Computed values

When Mg2Zn3O5 [Imm2] is calculated with DFT (PBEsol), the largest Zn–ligand distance in the first coordination shell is 1.982 angstrom.
We ran PW91 on InGa2N3 [Cm] (-3% uniaxial strain along [010], other dimensions held) and found that its electron effective mass is 0.08 m0.
When w-boron nitride is calculated with DFT (LDA) (remark: without LO-TO splitting), the ω_max(Γ) is 1133 cm^-1. Experimentally, BN (hexagonal, AA' stacking, P63/mmc) has a highest zone-centre phonon of 1367 cm⁻¹ (infrared spectroscopy).
We ran DFT (PBE) on carbon (C) [Fd-3m] ((111) plane strained biaxially by +1.5%) and found that its static dielectric constant κ is 5.9. When C (diamond, Fd-3m) is measured, the static permittivity is 5.5 (undoped).
We ran PET-OMat-S (machine-learned potential) on PbCdSSe [R3m] and found that its elastic stiffness constant C11 is 45.32 GPa, its elastic stiffness constant C12 is 27.82 GPa, its elastic stiffness constant C13 is 24.29 GPa, its elastic stiffness constant C33 is 45.28 GPa and its elastic stiffness constant C44 is -7.48 GPa.
We ran DFT (PBEsol) on RuAl2 [I4/mmm] and found that its wavenumber of the lowest-lying optical phonon at the Brillouin zone centre (negative if imaginary) is 252.2 cm^-1.
We ran PBE0 on KAg2Cl3 [Immm] and found that its calculated smallest direct gap is 3.877 eV.
When orthorhombic PtSi [Pnma] is calculated with PBEsol+SOC, the calculated bandgap energy is 0.00 eV. Measurements on PtSi (Pnma) find a band gap of 0 eV (B31, a metal, no gap).
When NbSbBr [P-6m2] ((0001) plane strained biaxially by -0.5%) is calculated with rev-vdW-DF2, the ε_⊥ (normal to the (0001) plane) is 0.341 %.
We ran DFT (r2SCAN) on Sb2TeSe [R-3m] (remark: doubtful) and found that its average band velocity magnitude at E_F is 10.96 10⁵ m/s.
When Ru2CoNiAl4 [R-3m] (uniaxial strain ε = +3.6% along [0001]) is calculated with DFT (PBE), the length of lattice vector a is 4.124 angstrom, the unit-cell edge length c is 21.08 angstrom, the ρ is 6.859 g/cc, the average nearest-neighbor distance ⟨d_NN⟩ is 2.525 angstrom, the minimum first-shell coordination distance d_min of Co is 2.521 angstrom and the largest Co–ligand distance in the first coordination shell is 2.617 angstrom.
We ran DFT (PBE) on Pb2ZrSnO6 [P4/mmm] (P = 9 GPa) and found that its volume is 13.6 Å³/atom.
When a two-dimensional (2D) nanosheet of Bi2Te2Se (under an in-plane biaxial strain of +0.8%) is calculated with r2SCAN+D3(BJ), the electron effective mass is 0.11 m0.
When alpha-HFeO2 is calculated with DFT (PBE), the volume is 8.8 Å³/atom. As measured, it has a volume of 8.55 Å³/atom (298 K, diffraction).
We ran DFT (PBE) on K4CoBi2 [C2221] and found that its volume is 40.6 Å³/atom.
We ran DFT (PBEsol) on LaMnZn2 [P4/mmm] (spins antiparallel between neighbouring (110) planes) and found that its total magnetic moment per atom is 0.00 μB per atom.
We ran DFT (PBE) on C15 HfW2 [Fd-3m] (uniaxial strain ε = +1% along [111]) and found that its volume is 18.5 Å³/atom. Experimentally, unstrained HfW2 (Fd-3m) has a volume of 18.16 Å³/atom (diffraction).
When Bi2TeSe [R-3m] is calculated with DFT (PBE) (remark: doubtful), the average band velocity magnitude at E_F is 9.718 10⁵ m/s.
When FePd2PtNi4 [P4mm] (+1.5% uniaxial strain along [001]) is calculated with MACE-MPA-0 (machine-learned potential), the energy relative to the unstrained structure is 1.229 meV/atom and the longitudinal stress in uniaxial tension (+) or compression (−) is 2.079 GPa.
When Zn2HgTe3 [I-4m2] is calculated with PET-OMat-S (machine-learned potential), the compression modulus is 39 GPa.
We ran PBE+D3(BJ) on rock-salt RbCl [Fm-3m] (remark: doubtful) and found that its direction-averaged hole mass m_h (harmonic mean) is 1.703 m0.
When K2TaNbO6 [Fm-3m] (P = 2.5 GPa) is calculated with DFT (LDA), the length of lattice vector a is 7.889 angstrom, the ρ is 6.062 g/cc, the average nearest-neighbor distance ⟨d_NN⟩ is 2.134 angstrom, the minimum first-shell coordination distance d_min of Nb is 1.970 angstrom, the largest Nb–ligand distance in the first coordination shell is 1.970 angstrom and the dilatation ΔV/V is -1.148 %.
When Ti4NbN5 [R-3m] is calculated with GFN1-xTB (tight binding), the wavenumber of the lowest-lying optical phonon at the Brillouin zone centre (negative if imaginary) is 67.91 cm^-1.
When AuAg2Sn [Ama2] is calculated with DFT (PBE), the volume is 19.8 Å³/atom.